First-principles data

With PET-OMat-S+D3(BJ) (machine-learned potential), we obtain for CdI2 (#166) a volume of 35.7 Å³/atom. As measured, CdI2 (P3m1) has a volume of 35.48 Å³/atom (diffraction). With MACE-MPA-0 (machine-learned potential), we obtain for CoHfSi (#216) a volume of 15.9 Å³/atom.